compound	symmetry	functional	atomic volume [Å³ per atom]	expt.
Bi2Se3	C2/m	GFN1-xTB (tight binding)	25.7	Bi2Se3 (R-3m): volume 28.38 Å³/atom (diffraction)